Measurements on Ag2F (P-3m1) find a = 2.977, c = 5.688 Å (20 K, neutron powder diffraction) and a density of 8.6 g/cm³ (298 K). silver subfluoride (Ag2F) (P-3m1) was studied in PBEsol, where its unit-cell edge length a equals 2.945 Å, its unit cell dimension c equals 5.743 Å, its crystallographic density D_x equals 9.036 g/cm^3, its average nearest-neighbor distance equals 2.455 Å and its shortest interatomic distance equals 2.455 Å.
As measured, undoped SiO2 (quartz, P3121) has a band gap of 9.0 eV (approximate). Within PBE, Sb replacing Si (Sb_{Si}) in SiO2 (silica) (R32) (1 out of 9) is found to have a calculated max. energy gap near E_F of 3.398 eV and a calculated highest occupied to lowest unoccupied eigenvalue gap of 0.708 eV.